We ran PBEsol+SOC on RbOsF6 in R-3m, No. 166 and found that its highest spin moment of any atom is 2.023 μ_B and its maximum absolute local orbital moment is 0.146 μ_B.
When CuAuSn8 in C222, No. 21 is calculated with PBEsol, the density of states within about 0.2 eV of the Fermi energy is 0.458 states/eV per atom.
We ran HSE06 on HfZrSi in Ima2 and found that its density of states within about 0.2 eV of the Fermi energy is 0.361 states/eV per atom.
When AgCu2Cl4 in I-4, No. 82 is calculated with PBEsol, the bulk elastic modulus is 17 GPa.
We ran r2SCAN+D3(BJ) on Ge4As3PSe4 in P1 and found that its formation enthalpy is -0.13 eV per atom.
We ran HSE06 on BaCu2Si2N in I4/mmm (remark: without LO-TO splitting) and found that its highest phonon wavenumber at q = 0 (without LO–TO splitting) is 964 cm-1.
We ran r2SCAN on Ga2SSe2 in Imm2, No. 44 and found that its V/N is 24.3 Å³ per atom.
When Pd2AgAs in Fm-3m, No. 225 is calculated with HSE06, the density of states within about 0.2 eV of the Fermi energy is 0.311 states/eV per atom and the mean Fermi velocity ⟨v_F⟩ is 8.711 10⁵ m/s.
When Ge3SeS5 in R3, No. 146 is calculated with rVV10, the formation enthalpy is -0.25 eV per atom.
We ran r2SCAN on Cu2ZnSiS4 in Pc (-1.5% biaxial strain in the (001) plane) and found that its total (electronic + ionic) dielectric constant is 8.6.
We ran r2SCAN on In3BP4 in P-4m2, No. 115 and found that its formation enthalpy is -0.09 eV per atom.
In experiments on unstrained Ge (Fd-3m), the volume is 22.63 Å³/atom (diffraction). When hexagonal-diamond germanium in P6_3/mmc, No. 194 ((11-20)-plane biaxial strain: -1.2%) is calculated with Tersoff (force field), the V/N is 22.2 Å³ per atom.
When cobalt disilicide (CoSi2) in I4/mcm, No. 140 is calculated with SevenNet-0 (machine-learned potential), the lowest ω_opt(Γ) (< 0 if imaginary) is -94.74 cm-1.
We ran r2SCAN on Mg2CdZnO4 in P-4m2 (at 8 GPa) and found that its unit-cell edge length a is 3.248 Å, its lattice constant c is 9.213 Å, its mass density is 4.961 g/cm³, its average nearest-neighbor distance is 1.964 Å, its shortest center-to-vertex distance in the Mg coordination polyhedron is 1.933 Å and its longest Mg bond length in the first coordination shell is 1.933 Å.
When RbCsMgCl4 in I4mm, No. 107 is calculated with r2SCAN, the lowest ω_opt(Γ) (< 0 if imaginary) is 51.79 cm-1, the direction-averaged optical dielectric constant is 2.532, the long-wavelength refractive index n_∞ averaged over polarisation directions is 1.591 and the n_e − n_o is -0.015.
We ran HSE06 on In4S2Te3Se in P1, No. 1 (+2% (010) biaxial strain, out-of-plane dimension fixed) and found that its lowest ω_opt(Γ) (< 0 if imaginary) is 36.08 cm-1.